Computed values

Calculations on the (110) nickel surface (8.7 Å thick film) with DFT-PBE yield a density of states within about 0.2 eV of the Fermi level of 1.901 states/eV per atom, a spin polarisation near the Fermi level of -81.13 % and a largest spin moment on one atom of 0.753 μB.

With DFT-PBEsol, we obtain for the (110) bcc gold surface (6.9 Å thick film) a density of states within about 0.2 eV of the Fermi level of 0.300 states/eV per atom.

Calculations on the (001) Al2Ti surface (#63) (9.4 Å thick film) with DFT (LDA) yield a density of states within about 0.2 eV of the Fermi level of 0.821 states/eV per atom.

Calculations on the (001) Fe2Ni3 surface (#71) (12.7 Å thick film) with DFT-PBE yield a density of states within about 0.2 eV of the Fermi level of 0.973 states/eV per atom, a spin polarisation near the Fermi level of -69.45 % and a largest spin moment on one atom of 2.793 μB.

With rev-vdW-DF2, we obtain for HfTiN2 (Pmmn) a density of states within about 0.2 eV of the Fermi level of 0.367 states/eV per atom.

Calculations on As2CoNiSi2 (#160) with DFT (LDA) yield a density of states within about 0.2 eV of the Fermi level of 0.449 states/eV per atom.

Calculations on a two-dimensional crystal of niobium(IV) selenide (#194) (thickness of 4 layers) with PBE+D3(BJ) yield a density of states within about 0.2 eV of the Fermi level of 0.682 states/eV per atom.

With LDA (VWN), we obtain for a thin film exposing the (0001) face of elemental antimony (ca. 15 Å thick, outermost antimony exchanged for germanium) (remark: doubtful) a density of states within about 0.2 eV of the Fermi level of 0.568 states/eV per atom.

Calculations on a (10-10) film of Nb2C (about 8 Å thick, with Ta for the outermost Nb) with DFT (LDA) yield a density of states within about 0.2 eV of the Fermi level of 0.932 states/eV per atom.

Calculations on Al2CuNi (#123) with DFT-PBE yield a density of states within about 0.2 eV of the Fermi level of 0.236 states/eV per atom.

With DFT-PBE, we obtain for the (11-20) WC-type tantalum(III) nitride surface (4.4 Å thick film) a density of states within about 0.2 eV of the Fermi level of 1.103 states/eV per atom.

Calculations on the (010) N3Nb2Ta surface (#38) (5.9 Å thick film) with DFT-PBE yield a density of states within about 0.2 eV of the Fermi level of 0.613 states/eV per atom.

Calculations on the (11-20) NiAs-type platinum monobismuthide surface (6.5 Å thick film) with DFT-PBEsol (remark: doubtful) yield a density of states within about 0.2 eV of the Fermi level of 0.531 states/eV per atom.

With RPBE, we obtain for the (010) IrO4Ti surface (#65) (12.9 Å thick film) a density of states within about 0.2 eV of the Fermi level of 0.459 states/eV per atom.

Experiment gives Co0.75Mn0.25 (alloy, Fm-3m) an ordered moment of 0.6 μB (for Co, average moment). With DFT (r2SCAN), we obtain for Co3Mn (#47) a density of states within about 0.2 eV of the Fermi level of 0.719 states/eV per atom, a mean Fermi velocity of 3.296 10⁵ m/s, a spin polarisation near the Fermi level of -60.07 % and a largest spin moment on one atom of 3.321 μB.

Calculations on the (110) surface of ZrTiN2 (P4/mmm) (8.8 Å film) with DFT-PBEsol yield a density of states within about 0.2 eV of the Fermi level of 0.437 states/eV per atom.

With DFT (LDA), we obtain for the (11-20) C2LiMo surface (#166) (4.6 Å thick film) a density of states within about 0.2 eV of the Fermi level of 0.495 states/eV per atom.

Calculations on a two-dimensional crystal of tetragonal ferrous telluride (#129) (thickness of 2 layers) with optB88-vdW yield a density of states within about 0.2 eV of the Fermi level of 0.615 states/eV per atom, a spin polarisation near the Fermi level of 8.61 % and a largest spin moment on one atom of 2.135 μB.

With PW91, we obtain for the (11-20) BiIn2 surface (#194) (5.4 Å thick film) a density of states within about 0.2 eV of the Fermi level of 0.369 states/eV per atom.

With DFT (r2SCAN), we obtain for the (10-10) surface of VMoN2 (P-3m1) (4.8 Å film) a density of states within about 0.2 eV of the Fermi level of 0.497 states/eV per atom.

With DFT-PBEsol, we obtain for the (100) surface of WTaSi4 (Cmmm) (9.2 Å film) a density of states within about 0.2 eV of the Fermi level of 0.540 states/eV per atom.

With DFT-PBE, we obtain for a thin film exposing the (001) face of nickel monosilicide (ca. 8 Å thick, outermost silicon exchanged for aluminum) (remark: doubtful) a density of states within about 0.2 eV of the Fermi level of 0.379 states/eV per atom.

Calculations on a thin film exposing the (001) face of titanium disilicide (ca. 11 Å thick, outermost titanium exchanged for tantalum) with DFT (LDA) yield a density of states within about 0.2 eV of the Fermi level of 0.727 states/eV per atom.

Calculations on the (11-20) ordered Ta0.25Nb0.75N surface (#187) (6.0 Å thick film) with DFT-PBE yield a density of states within about 0.2 eV of the Fermi level of 0.640 states/eV per atom.

Calculations on the (110) B2 nickel monoaluminide surface (12.3 Å thick film) with DFT-PBEsol yield a density of states within about 0.2 eV of the Fermi level of 0.461 states/eV per atom.

With DFT (LDA), we obtain for the (110) CNZr2 surface (#123) (6.9 Å thick film) a density of states within about 0.2 eV of the Fermi level of 0.268 states/eV per atom.

With DFT (r2SCAN), we obtain for LaNi2SiSn (#107) a density of states within about 0.2 eV of the Fermi level of 0.719 states/eV per atom.

Calculations on a thin film exposing the (100) face of ordered Sn0.5Ge0.5O2 (~10 Å thick ({110} of the parent tetragonal lattice), outermost O replaced by Te) with DFT-PBEsol (remark: doubtful) yield a density of states within about 0.2 eV of the Fermi level of 0.118 states/eV per atom.

With BLYP, we obtain for the (100) LaRu2Si2 surface (#139) (4.2 Å thick film) a density of states within about 0.2 eV of the Fermi level of 0.781 states/eV per atom.

With WC, we obtain for the (001) In2Ni3Sb2 surface (#12) (5.1 Å thick film) a density of states within about 0.2 eV of the Fermi level of 0.616 states/eV per atom.

With RPBE, we obtain for ordered Sn0.5Ge0.5 (#166) (remark: doubtful) a density of states within about 0.2 eV of the Fermi level of 0.020 states/eV per atom.

Calculations on the (010) CoNiRu surface (#44) (8.8 Å thick film) with DFT-PBEsol yield a density of states within about 0.2 eV of the Fermi level of 1.635 states/eV per atom.